Computed values

compound; symmetry; system; theory; result; lab value
CdZnCl4; -; sheet, +2.4% biaxial strain in its plane; DFT-LDA; VBM depth below vacuum 8.1 eV; -
CrPS₄; C2/m; (001)-plane biaxial strain: -2.25%; rev-vdW-DF2; volume per atom 19 Å³ per atom; unstrained CrPS4 (C2): volume = 20.16 Å³/atom (diffraction)
Ge2STe; R3m; +1% biaxial strain in the (10-10) plane; DFT (PBEsol); "E_strain 0.961 meV atom⁻¹; ⟨σ_∥⟩ (tension positive) 0.835 GPa"; -
GeSi7; R3; -; DFT (PBEsol); "lattice parameter a 9.410 Å; c-axis lattice parameter 5.749 Å; theoretical density 3.042 g/cm3; mean NN distance 2.354 Å; shortest Si–X distance (X in the first shell) 2.340 Å; maximum first-shell bond length around silicon 2.426 Å"; -
ZrHfSi₂O₈; I4̄m2; -; r2SCAN meta-GGA; formation energy from the elements -3.4 eV/atom; -
HfPb₂GeN₄; Cm; uniaxial [100] strain of +3%; DFT (PBE); m_e* 0.53 m_0; -
PbMgLi₂; P6₃/mmc; (101̄0)-plane biaxial strain: -1.2%; DFT (PBEsol); volume per atom 22 Å³ per atom; unstrained PbMgLi2 (Fm-3m): volume = 19.49 Å³/atom (diffraction)
AsTe; Fm3̄m; (001)-plane biaxial strain: -0.5%; DFT (PBE); "mean density of states in a window of roughly ±0.2 eV centred on E_F 0.513 states/eV per atom; average electron speed at the Fermi level 15.14 10⁵ m/s"; -